Benchmark for beta′-AgZn (Pm-3m)

C44: calculated: optB88-vdW 48.74 GPa; PBE+D3 50.29 GPa; DFT-r2SCAN 62.43 GPa; PET-OMat-S (machine-learned potential) 53.53 GPa; DFT-PBE 54.65 GPa; PET-MAD-S 1.6 (machine-learned potential) 61 GPa; PET-OMAD-S (machine-learned potential) 62.71 GPa; DFT (LDA) 72.28 GPa; CHGNet 0.3.0 (machine-learned potential) 8.75 GPa; MACE-MPA-0 (machine-learned potential) 47.83 GPa; WC 63.94 GPa; SevenNet-l3i5 (machine-learned potential) 19.02 GPa; SevenNet-0 (machine-learned potential) 18.91 GPa; DFT-PBEsol 66.82 GPa | expt.: 54.8 GPa (ultrasonic pulse-echo data of Matsuo 1980)
Debye temperature: calculated: DFT-r2SCAN 227 K | expt.: 217.1 K (polycrystal, calorimetric, adiabatic calorimetry); 217 K (from the low-temperature heat capacity, on a polycrystal)
C11: calculated: RPBE 82.67 GPa; MACE-MPA-0 (machine-learned potential) 92.99 GPa; SevenNet-0 (machine-learned potential) 83.58 GPa; PBE+D3 82.07 GPa; PET-OMat-S (machine-learned potential) 89.82 GPa; PET-OMAD-S (machine-learned potential) 113.2 GPa; DFT-PBE 97.69 GPa; vdW-DF-C09 133.8 GPa; SevenNet-l3i5 (machine-learned potential) 88.81 GPa; DFT-PBEsol 123.7 GPa; CHGNet 0.3.0 (machine-learned potential) 85.66 GPa; DFT-r2SCAN 116.7 GPa; DFT (LDA) 141.3 GPa; optB88-vdW 91.9 GPa | expt.: 101.9 GPa (ultrasonic pulse-echo data of Matsuo 1980)